B4 MgO, at 4.5 GPa / PBEsol+D3 / calculated electronic band gap: 3.43 eV [experiment: MgO (rock-salt, Fm-3m) at ambient pressure: band gap 7.8 eV (approximate)]
Ca2AsVO6 in No. 87 / GGA-PBE / calculated density: 4.533 g cm⁻³ / avg. NN distance rNN: 1.991 Å / a-axis lattice constant: 5.349 Å / unit-cell parameter c: 7.734 Å / ⟨dNN⟩ (As site, 6-fold coordination): 1.871 Å
Al4PAs3 in No. 6 / GGA-PBEsol / formation energy per atom: -0.46 eV per atom
Ru2IrCo in P3m1, +2% biaxial strain in the (0001) plane / GGA-PBE / density of states within about 0.4 eV of the Fermi energy: 1.070 states/eV per atom / spin polarization P close to the Fermi level: -8.82 % / largest atomic spin magnetic moment: 1.804 Bohr magnetons / strain energy per atom: 18.77 meV/atom / direction-averaged in-plane stress σip (positive for tension): 10.70 GPa
WMoS3Se in P3m1, -3% biaxial strain in the (0001) plane / HSE06@PBE / calculated electronic band gap: 1.30 eV
K2TaNbO6 in P4mm / GW (G0W0@PBE) / calculated electronic band gap: 2.68 eV [experiment: KTa0.5Nb0.5O3 (alloy): band gap 3.6 eV]
PbGe in No. 186 / GGA-PBE / density of states within about 0.2 eV of the Fermi energy: 0.121 states/eV per atom
Ba2HfZrO6 in No. 123 / AM05 / calculated direct band gap: 3.454 eV
SnO2 in No. 137 / r²SCAN+SOC / average volume per atom: 11.4 Å³ per atom [experiment: SnO2 (P42/mnm): volume 11.92 Å³/atom (diffraction)]
SiO2 in P6222 / Vashishta (force field) / lowest zone-center optical phonon frequency (negative if imaginary): -101.2 cm⁻¹
rock-salt AgF in No. 225, +0.75% biaxial strain in the (001) plane / GGA-PBE / average volume per atom: 15.9 Å³ per atom [experiment: unstrained AgF (Fm-3m): volume 14.89 Å³/atom (diffraction)]
polar orthorhombic HfO2 in No. 29, +1.6% uniaxial strain along [010] / GGA-PBE / effective mass of electrons: 1.82 mₑ
PtBi2 in P-3m1, started as C2/m / GGA-PBEsol / average volume per atom: 26.4 Å³ per atom [experiment: PtBi2 (Pa-3): volume 25.08 Å³/atom (diffraction)]
MnFeCo6 in No. 123 / SevenNet-l3i5 (machine-learned potential) (remark: without LO-TO splitting) / highest Γ-point phonon frequency: 295 cm⁻¹
cubic NbN, on the lattice of ZrN / PET-OMAD-S (machine-learned potential) / bulk elastic modulus: 184 GPa [experiment: unstrained NbN (Fm-3m): bulk modulus 348 GPa]
Fe3Co in No. 65, -0.75% uniaxial strain along [001] / DFT-LDA / distance from cobalt to the furthest atom in its first coordination sphere: 2.386 Å / average transverse strain: 0.207 %
SrFePbBi in No. 139 / r²SCAN / density of states within about 0.2 eV of the Fermi energy: 0.656 states/eV per atom / largest atomic spin magnetic moment: 2.786 Bohr magnetons
ZrVC2 in C2/m / PET-OMat-S (machine-learned potential) / average volume per atom: 11.0 Å³ per atom
La2NP in No. 166 / PET-MAD-S 1.6 (machine-learned potential) (remark: without LO-TO splitting) / highest Γ-point phonon frequency: 347 cm⁻¹
LiH in No. 225, +3% uniaxial strain along [110], other dimensions held / MACE-MPA-0 (machine-learned potential) / lowest zone-center optical phonon frequency (negative if imaginary): 612.6 cm⁻¹
Hf3Zr in No. 25, +2.4% biaxial strain in the (010) plane / GGA-PBEsol / density of states within about 0.2 eV of the Fermi energy: 0.807 states/eV per atom / average Fermi velocity: 3.443 10⁵ m/s / strain energy per atom: 14.77 meV/atom / direction-averaged in-plane stress σip (positive for tension): 4.452 GPa
Ga2AlAsSb2 in No. 44 / GGA-PBE / average volume per atom: 27.8 Å³ per atom
Ca2CuGe in No. 38 / GGA-PBEsol / formation energy per atom: -0.39 eV per atom
GeBiSbTe4 in No. 166, at 8 GPa / r²SCAN+rVV10 / a-axis lattice constant: 4.122 Å / unit-cell parameter c: 78.38 Å / calculated density: 7.894 g cm⁻³ / avg. NN distance rNN: 2.915 Å / shortest Te nearest-neighbour distance: 2.864 Å / distance from tellurium to the furthest atom in its first coordination sphere: 3.141 Å
Ca3In2P4 in Pnnm / SevenNet-0 (machine-learned potential) / VRH shear modulus G: 24.05 GPa / Young's modulus E in the Hill approximation: 62.59 GPa
GaAlB2N4 in No. 25 / rVV10 (remark: doubtful) / reciprocal of the direction-averaged inverse hole effective mass: 0.688 mₑ
SnGeSi2O8 in No. 44 / SevenNet-l3i5 (machine-learned potential) / average volume per atom: 9.5 Å³ per atom
ZrTi in No. 221, at 15 GPa / GGA-PBE (remark: without LO-TO splitting) / highest Γ-point phonon frequency: 235 cm⁻¹
Zn5S4Te in No. 119 / r²SCAN / reciprocal of the direction-averaged inverse hole effective mass: 0.468 mₑ
TaW3S8 in P-6m2 / r²SCAN / density of states within about 0.4 eV of the Fermi energy: 0.165 states/eV per atom
TaVS5 in No. 6 / PET-OMAD-S (machine-learned potential) / lowest zone-center optical phonon frequency (negative if imaginary): -37.34 cm⁻¹
In7P5As2 in No. 160 / LAK (remark: doubtful: it includes the strain energy of another functional's geometry) / formation energy per atom: -0.44 eV per atom